Simulation summary

Calculations on the (11-20) facet of NbTaSc2N4 [P-6m2] (4.6-Å-thick slab) with DFT (PBE) yield a work function of 3.36 eV. With DFT-LDA, we obtain for the (11-20) facet of WTaN2 [P3m1] (4.5-Å-thick slab) a work function of 3.61 eV. With vdW-DF, we obtain for the (110) facet of AlFe2W [Fm-3m] (8.3-Å-thick slab) (remark: not the ground state) a work function of 4.62 eV. With DFT (PBE), we obtain for the (0001) facet of Te-I (7.9-Å-thick slab) a work function of 4.59 eV. Measurements on Te (hexagonal, P3121) find a work function of 4.95 eV. Calculations on the (110) facet of Au4Cr [I4/m] (13.9-Å-thick slab) with RPBE yield a work function of 4.39 eV. With DFT (PBEsol), we obtain for the (110) surface of PtAl [P4/mmm] (9.0 Å film) a work function of 4.87 eV. Calculations on the (001) surface of fcc La [Fm-3m] (12.8 Å film) with r2SCAN meta-GGA yield a work function of 2.73 eV. When La (P63/mmc) is measured, the work function is 3.3 eV (value at 0 K). Calculations on a two-dimensional structure of 1T-TaS2 (4-layer stack) with optB88-vdW yield a work function of 5.35 eV. As measured, TaS2 (P-3m1) has a work function of 5.2 eV.